Simulation summary

## Hf2N2Te in P63/mmc
HSE06 results
theoretical Eg: 0.00 eV

## Zr4VWN6 in C2/m
r2SCAN+rVV10 results
remark: not the ground state
DOS near EF (about ±0.4 eV): 0.275 states/eV per atom
spin polarization ratio near the Fermi energy: 24.86 %
largest atomic spin magnetic moment: 1.979 Bohr magnetons

## ScIn2N3 in P3m1
PBEsol results
heat of formation: -0.59 eV/atom

## wurtzite BeS, +1.5% equibiaxial strain in (11-20)
PBEsol results
remark: without LO-TO splitting
maximum zone-center phonon frequency (no LO-TO splitting): 592 cm⁻¹

## Ta2GaC MAX phase in P63/mmc, +2.4% biaxial strain in the (0001) plane, other dimensions held
HSE06 results
DOS near EF (about ±0.2 eV): 0.334 states/eV per atom
strain energy per atom: 22.46 meV atom⁻¹
average in-plane stress (tensile positive): 9.737 GPa

## rock-salt MgO, +3% [001]/[110] shear strain
r2SCAN results
theoretical Eg: 5.56 eV
expt.: unstrained MgO (magnesia, Fm-3m): band gap 7.8 eV

## SrNiLiGa in R3m
r2SCAN results
theoretical Eg: 0.00 eV

## NaNCO in R-3, lattice fixed to that of AgNCO
PBEsol results
remark: without LO-TO splitting
maximum zone-center phonon frequency (no LO-TO splitting): 2162 cm⁻¹

## Cs2Al2N2S in C2/m
PBEsol results
elastic-constant Debye temperature TD: 272.3 K

## Ti3VGa2N2 in P3m1
r2SCAN results
heat of formation: -1.21 eV/atom

## AlTe in R-3m, initialized in the R-3m phase
rev-vdW-DF2 results
E − E(R3m): 2.14 meV atom⁻¹

## ordered InP0.8Sb0.2 in Cm
RS-DDH results
theoretical Eg: 0.54 eV

## Y2ZrScP2 in Immm
PBEsol results
remark: without LO-TO splitting
maximum zone-center phonon frequency (no LO-TO splitting): 277 cm⁻¹

## Mg2YNi2 in I4/mmm
LDA results
DOS near EF (about ±0.2 eV): 0.617 states/eV per atom

## ordered Mg0.25Hg0.5Zn0.25Te in P3m1
PBEsol results
G_Hill: 13.94 GPa
VRH Young's modulus: 37.60 GPa
elastic stiffness c11: 59.95 GPa
elastic stiffness c12: 33.27 GPa
elastic stiffness c13: 27.81 GPa
elastic stiffness c33: 74.51 GPa

## Sn2TiSe4Te2 in C2/m, at 3 GPa
r2SCAN+D3(BJ) results
wavenumber of the lowest-lying optical phonon at the Brillouin zone centre (negative if imaginary): 43.13 cm⁻¹

## ZnGa2HfN4 in I-42m
r2SCAN results
D_calc: 7.375 g/cm^3
mean NN distance: 1.984 angstrom
unit cell dimension a: 4.576 angstrom
c: 9.448 angstrom
mean distance between the hafnium site and the 4 closest atoms: 2.044 angstrom

## Lu4O in Pm-3m
LDA results
K0: 84 GPa

## TiAgZnSn in P4mm
HSE06 results
theoretical Eg: 0.00 eV

## L12 HfPt3 in Pm-3m
BEEF-vdW results
theoretical Eg: 0.00 eV

## KYS2 in R-3m, +2% equibiaxial strain in (11-20)
r2SCAN+D3(BJ)-ATM results
V/N: 26.3 Å³ per atom
expt.: unstrained KYS2 (R-3m): volume 25.54 Å³/atom (293 K, diffraction)

## A15 V3Pt in Pm-3n, +1.6% equibiaxial strain in (001)
MEAM (force field) results
V/N: 14.2 Å³ per atom
expt.: unstrained V3Pt (Pm-3n): volume 13.95 Å³/atom (diffraction)

## MnPd2Pt in P4/mmm
HISS results
V/N: 15.1 Å³ per atom

## Ca2CdAsSb in Cmc21, lattice fixed to that of Ca2MgAsSb
r2SCAN results
theoretical minimum direct band gap: 1.095 eV